We ran LDA on IrRu3Se8 [R-3] and found that its calculated E_gap is 0.00 eV.
When ScGaO3(100) [C2/m] (12.7 Å thick film) is calculated with PBE, the calculated E_gap is 3.40 eV.
When PbSnTe2 [P4/mmm] is calculated with LDA (remark: doubtful: the gap is so narrow that the bands may be crossed or inverted), the calculated E_gap is 0.05 eV.
As measured, bulk Rh (Fm-3m) has a band gap of 0 eV (a metal, no gap). We ran PBEsol on Rh(311) (3.4 Å thick film) and found that its calculated E_gap is 0.00 eV.
When a film with its surfaces parallel to the (0001) planes of LaAu3 (~7 Å thick, outermost La replaced by Cd) is calculated with PBEsol, the calculated E_gap is 0.00 eV.
In the lab, bulk GaP0.5As0.5 (alloy, F-43m) shows a band gap of 2.0 eV (300 K). When CuPt-ordered GaP0.5As0.5(11-20) (11.8 Å thick film) is calculated with HSE06@PBE, the calculated E_gap is 1.64 eV.
As measured, MgGeO3 (Pbca) has an optical gap of 5.68 eV (polycrystal, 295 K, diffuse reflectance). We ran LDA on MgGeO3 [C2/m] and found that its calculated E_gap is 2.16 eV.
Experimentally, In2O3 (cubic bixbyite, Ia-3) has an optical gap of 3.75 eV. When In2O3 [C2/m] is calculated with PBE, the calculated E_gap is 0.97 eV.
When HfSnO4(100) [Cmmm] (13.7 Å thick film) is calculated with PBE, the calculated E_gap is 1.40 eV.
In the lab, bulk Ta (Im-3m) shows a band gap of 0 eV (a metal, no gap). When body-centered cubic Ta(111) (4.7 Å thick film) is calculated with LDA, the calculated E_gap is 0.00 eV.
When a (110) film of InAs (about 13 Å thick, with Sb for the outermost As) is calculated with r²SCAN+D3(BJ)-ATM, the calculated E_gap is 0.55 eV.
Measurements on bulk CuAl0.5Ga0.5O2 (alloy, R-3m) find a band gap of 2.84 eV (optical absorption). When ordered CuAl0.5Ga0.5O2(11-20) [P-3m1] (4.4 Å thick film) is calculated with r²SCAN+D3(BJ)-ATM, the calculated E_gap is 1.13 eV.
When the (010) surface of LaTaO4 [P2/c] (11.3 Å film) is calculated with PBE0@PBE, the calculated E_gap is 6.74 eV.
Measurements on NbC (Fm-3m) find a band gap of 0 eV (NaCl type, a metal, no gap). We ran rSCAN on B1 NbC and found that its calculated E_gap is 0.00 eV.
When Ti3WCN(010) [Imm2] (8.6 Å thick film) is calculated with PBE, the calculated E_gap is 0.00 eV.
When the (110) surface of NbRu2Al [Fm-3m] (4.4 Å film) is calculated with PW91, the calculated E_gap is 0.00 eV.